Computed values

With LC-ωPBE, we obtain for trigonal ZnHg<sub>2</sub>Be<sub>3</sub>S<sub>6</sub> [P3m1, #156] a calculated minimum direct energy gap of 6.363 eV.
With hybrid DFT (HSE06), we obtain for rock-salt cadmium(II) oxide (+1.6% (001) biaxial strain, out-of-plane dimension fixed) (remark: doubtful) a calculated minimum direct energy gap of 2.038 eV. In experiments on unstrained CdO (Fm-3m), the smallest direct gap is 2.28 eV.
Calculations on Y2C3N6 [C2/m] (+2.4% biaxial strain in the (001) plane) with LC-ωPBE yield a calculated minimum direct energy gap of 9.028 eV, an elastic strain energy of 7.665 meV/atom and a mean biaxial stress (tension positive) of 3.886 GPa.
With evGW@r2SCAN, we obtain for tetragonal B<sub>7</sub>NAs<sub>6</sub> [I-4m2, #119] a calculated minimum direct energy gap of 1.079 eV.
Calculations on trigonal CdYCsCl<sub>6</sub> [P312, #149] (with the lattice vectors of CsYCdBr<sub>6</sub>) with DFT (r2SCAN) yield a calculated minimum direct energy gap of 4.520 eV.
Calculations on As1 Cl2 F1 [Cm] (under 1.5 GPa pressure) with HSE06+D3(BJ) yield a calculated minimum direct energy gap of 4.951 eV.
Calculations on hexagonal LaKPo<sub>2</sub> [P6<sub>3</sub>/mmc, #194] with hybrid DFT (HSE06) yield a calculated minimum direct energy gap of 2.469 eV and a direction-averaged hole mass m<sub>h</sub> (harmonic mean) of 0.433 m₀.
Calculations on cubic rubidium hexafluorotantalate(V) [Fm-3m, #225] (+3% axial strain in the [111] direction) with r2SCANh yield a calculated minimum direct energy gap of 8.286 eV.
With mTASK, we obtain for monoclinic HfO2 [P21/c] a calculated minimum direct energy gap of 5.777 eV. When HfO2 (P21/c) is measured, the smallest direct gap is 5.61 eV (monoclinic, powder, 300 K, diffuse reflectance).
With DD-r2SCANH, we obtain for Cd2HgZnS4 [P-4m2] (on the lattice of Cd2HgZnSe4) a calculated minimum direct energy gap of 1.689 eV.
Calculations on tetragonal Zn<sub>4</sub>MgSe<sub>5</sub> [I-4, #82] with B3PW91 yield a calculated minimum direct energy gap of 2.904 eV.
Calculations on tetragonal Al<sub>4</sub>GaP<sub>2</sub>As<sub>3</sub> [I-4m2, #119] (-1.5% axial strain in the [110] direction) with hybrid DFT (HSE06) yield a calculated minimum direct energy gap of 2.241 eV.
Calculations on Ba2LaNbO6 [R-3] (+1.6% biaxial strain in the (0001) plane) with HISS+SOC yield a calculated minimum direct energy gap of 5.386 eV.
Calculations on MgCd2BeSe4 [Pm] with DFT (r2SCAN) yield a calculated minimum direct energy gap of 1.867 eV.
Calculations on In2AlGaTe4 [#121] with HISS yield a calculated minimum direct energy gap of 0.380 eV.
With GW (G₀W₀@PBE), we obtain for triclinic Mg<sub>2</sub>AsP<sub>7</sub> [P1, #1] a calculated minimum direct energy gap of 1.036 eV.
Calculations on tetragonal lithium zinc orthophosphate [I-4, #82] with DFT (PBEsol) yield a calculated minimum direct energy gap of 5.126 eV.
With DD-r2SCANH, we obtain for CdZn2S3 [Cc] a calculated minimum direct energy gap of 3.358 eV.
With hybrid DFT (HSE06), we obtain for InGaAl2P4 [Amm2] (+0.5% biaxial strain in the (001) plane) a calculated minimum direct energy gap of 2.198 eV.
Calculations on tetragonal La<sub>2</sub>Sr<sub>3</sub>O<sub>5</sub>Te [P4/mmm, #123] with hybrid DFT (HSE06) yield a calculated minimum direct energy gap of 1.728 eV and a median optical transition energy E<sub>med</sub> of 7.045 eV.
Calculations on tetragonal CGe<sub>2</sub>Si<sub>5</sub> [I-42m, #121] (+1.5% shear deformation between [110] and [001]) with GW (G₀W₀@HSE06) yield a calculated minimum direct energy gap of 0.985 eV.
Calculations on BiAlO3 [R-3c] with hybrid DFT (HSE06) yield a calculated minimum direct energy gap of 3.693 eV.
With revPBE0, we obtain for rhombohedral NbCoO<sub>3</sub> [R-3, #148] a calculated minimum direct energy gap of 2.546 eV and a largest atomic spin magnetic moment of 2.505 Bohr magnetons.
Calculations on orthorhombic SnSi<sub>2</sub>O<sub>6</sub> [Ima2, #46] with hybrid DFT (HSE06) yield a calculated minimum direct energy gap of 5.322 eV.